Computed values

[rVV10] Fe2 O9 Se3 (space group P63/m, No. 176): calculated energy band gap = 1.01 eV
[revPBE+D3] Ca1 Fe4 Sb12 (space group Im-3, No. 204): formation enthalpy = -0.24 eV atom⁻¹
[RPBE] orthorhombic Mo2C: cell volume per atom = 12.7 Å³/atom
[BLYP] A15 Cr3Ga: cell volume per atom = 12.6 Å³/atom; vs expt.: volume 12.58 Å³/atom (diffraction)
[B3LYP] B1 NaF: static dielectric constant ε0 = 5.2; vs expt.: static permittivity 5.1 (table mostly at 300 K)
[AM05] Cs1 H1 O1 (space group Cmc21, No. 36): lattice parameter a = 4.371 Å, length of lattice vector b = 11.342 Å, cell length c = 4.480 Å
[vdW-DF3-opt2] rock salt LiCl: formation enthalpy = -2.02 eV atom⁻¹; vs expt.: formation enthalpy -97.7 kcal/mol (single crystal, 298 K)
[r²SCAN0] orthorhombic Sb2Se3 (space group Pnma, No. 62): calculated energy band gap = 2.28 eV; vs expt.: band gap 1.2 eV (300 K)
[r²SCAN0] B11 ZrAg (space group P4/nmm): lattice parameter a = 3.483 Å, cell length c = 6.577 Å; vs expt.: a = 3.471, c = 6.603 Å (B11)
[BLYP] spinel FeCr2O4: formation enthalpy = -1.86 eV atom⁻¹; vs expt.: formation enthalpy -1444.7 kJ/mol, or -2.139 eV/atom (chromite, 298 K)
[DFT-PBEsol] Br1 In1 Sb2 Se4 (space group C2/m, No. 12): calculated energy band gap = 0.93 eV; vs expt.: band gap 1.35 eV (UV-vis diffuse reflectance)
[r²SCAN+D4] TlPbI3 (space group Cmcm): lattice parameter a = 4.648 Å, length of lattice vector b = 15.118 Å, cell length c = 11.897 Å; vs expt.: a = 4.622, b = 14.871, c = 11.814 Å (295 K, powder X-ray diffraction, on the paper's own axes)
[GLLB-SC] Tl4Nb2S11 (space group P-1), on the r2SCAN+rVV10 structure: calculated energy band gap = 1.99 eV
[DFT-r2SCAN] SrB4O7 (space group Pmn21): lattice parameter a = 10.715 Å, cell length c = 4.240 Å; vs expt.: a = 10.706, b = 4.431, c = 4.237 Å (diffraction, on the paper's own axes)
[rev-vdW-DF2] C54 TiSi2 (space group Fddd): formation enthalpy = -0.55 eV atom⁻¹; vs expt.: formation enthalpy -171 kJ/mol, or -0.591 eV/atom (solute-solvent drop calorimetry)
[SCAN] D019 YAl3 (space group P63/mmc): cell volume per atom = 19.5 Å³/atom
[DFT-PBE] Ag1 Br6 Cs2 Tl1 (space group Fm-3m, No. 225): lattice parameter a = 11.307 Å; vs expt.: a = 11.08 Å
[BLYP] rock salt CrN (space group Fm-3m, No. 225): isotropic modulus of rigidity = 144 GPa, polycrystalline Young's modulus E = 358 GPa, orientation-averaged Poisson's ratio = 0.239; vs expt.: Young's modulus 400 GPa (298 K); CrN (Fm-3m): Poisson's ratio 0.22 (film)
[DFT-r2SCAN] α-KNO3 (space group Pnma) (remark: of the electrons alone, at long wavelengths): refractive index = 1.44, linear birefringence = 0.162; vs expt.: refractive index 1.335 (at 589 nm, lower of two listed indices), size of the birefringence 0.17 (orthorhombic nitre, at 589 nm)
[vdW-DF-cx] Mo1 O5 V1 (space group P4/n, No. 85): spin moment at the V site = 0.48 μ_B; vs expt.: ordered moment 0.41 μB (for V, 2 K, neutron powder diffraction)
[DFT-r2SCAN] perovskite GdMnO3: vL = 5.92 km s⁻¹, shear-wave speed = 3.13 km s⁻¹, characteristic Debye temperature Θ = 458 K; vs expt.: Debye temperature 474 K (calorimetric, approximate, from low-temperature specific heat)
[HSEsol] Cu2 Mg1 (space group Fd-3m, No. 227): formation enthalpy = -0.12 eV atom⁻¹; vs expt.: formation enthalpy -35 kJ/mol (C15)
[r²SCAN+rVV10] MnSn2 (space group I4/mcm): cell volume per atom = 20.6 Å³/atom; vs expt.: volume 20.13 Å³/atom (diffraction)
[DFT-r2SCAN] Cu1 La1 O1 Te1 (space group P4/nmm, No. 129): cell volume per atom = 20.5 Å³/atom
[r²SCANh] Ga1 Mo4 S8 (space group F-43m, No. 216): cell volume per atom = 17.9 Å³/atom; vs expt.: volume 17.77 Å³/atom (diffraction)
[revPBE+D3] pyrochlore Cd2Re2O7: vL = 5.49 km s⁻¹, shear-wave speed = 2.89 km s⁻¹, characteristic Debye temperature Θ = 415 K; vs expt.: Debye temperature 485 K (alpha-pyrochlore, calorimetric, from low-temperature heat capacity)
[DFT-PBE] rhombohedral CrBr3 (remark: the highest of several in any direction): LO(Γ) frequency = 295 cm^-1
[rev-vdW-DF2] YAG (Y3Al5O12) (space group Ia-3d, No. 230): isotropic modulus of rigidity = 106 GPa, polycrystalline Young's modulus E = 265 GPa, orientation-averaged Poisson's ratio = 0.251, elastic tensor component C11 = 315 GPa, elastic tensor component C12 = 108 GPa, elastic tensor component C13 = 108 GPa; vs expt.: shear modulus 113 GPa, Young's modulus 280 GPa (garnet, single crystal, average from measured elastic constants, Brillouin scattering), Poisson's ratio 0.25 (garnet, single crystal, average from measured elastic constants, Brillouin scattering), C11 328.1 GPa (single crystal), C12 111.2 GPa (garnet, single crystal, 300 K)
[DFT-r2SCAN] P2 S6 Zn2 (space group C2/m, No. 12): lattice parameter a = 5.973 Å, length of lattice vector b = 10.345 Å, ∠(a, c) = 106.32 °; vs expt.: a = 5.98, b = 10.347, c = 6.806 Å (295 K, powder XRD, on the paper's own axes)
[DFT-HSE06] α-Cr: characteristic Debye temperature Θ = 547 K; vs expt.: Debye temperature 630 K (low-temperature value)
[revPBE] Cl4 Cs2 Hg1 (space group Pnma, No. 62): cell volume per atom = 44.4 Å³/atom; vs expt.: volume 35.14 Å³/atom (diffraction)
[SCAN] As1 Yb1 (space group Fm-3m, No. 225): formation enthalpy = -1.30 eV atom⁻¹; vs expt.: formation enthalpy -61.8 kcal/mol (NaCl structure)